Calculated properties

With MACE-MPA-0+D3(BJ) (machine-learned potential), we obtain for In2TeS4 [C2/m] (-0.75% biaxial strain in the (001) plane) an average volume per atom of 26 Å3/atom.

Calculations on B19 WIr (+0.75% biaxial strain in the (100) plane) with GGA-PBEsol yield an average volume per atom of 15 Å3/atom. Experiment gives unstrained WIr (Pmma) a volume of 14.78 Å³/atom (diffraction).

With PET-OMat-S (machine-learned potential), we obtain for Zr4Te3Se [C2] an average volume per atom of 23 Å3/atom.

With MACE-MPA-0 (machine-learned potential), we obtain for MgZn3O4 [P-43m] (-1.5% uniaxial strain along [001]) an average volume per atom of 12 Å3/atom.

With r2SCAN0, we obtain for Cs2RbTlCl4 [I4/mmm] an average volume per atom of 39 Å3/atom.

Calculations on LaInO3 [P63/mmc] (-1% uniaxial strain along [11-20]) with r²SCAN yield an average volume per atom of 16 Å3/atom. In the lab, unstrained LaInO3 (Pnma) shows a volume of 13.97 Å³/atom (295 K, diffraction).

Calculations on orthorhombic GeS with LDA (remark: doubtful: it relaxed to a cell whose proportions differ from the given one's by over 8%) yield an average volume per atom of 19 Å3/atom. When GeS (Pnma) is measured, the volume is 20.54 Å³/atom (diffraction).

Calculations on Te2Se [R3m] with r2SCAN+D3(BJ) yield an average volume per atom of 31 Å3/atom.

With r²SCAN, we obtain for Sn3Si5GeC3 [Cm] (+1.5% biaxial strain in the (001) plane) an average volume per atom of 19 Å3/atom.

Calculations on stannite-type Cu2ZnSnSe4 (-1.6% uniaxial strain along [110]) with HSE06 yield an average volume per atom of 23 Å3/atom. As measured, unstrained Cu2ZnSnSe4 (I-42m) has a volume of 22.93 Å³/atom (diffraction).

Calculations on InSc2Hf [P4/mmm] with MS1 yield an average volume per atom of 23 Å3/atom.

With GGA-PBEsol, we obtain for TiGeTe4 [P21212] an average volume per atom of 27 Å3/atom.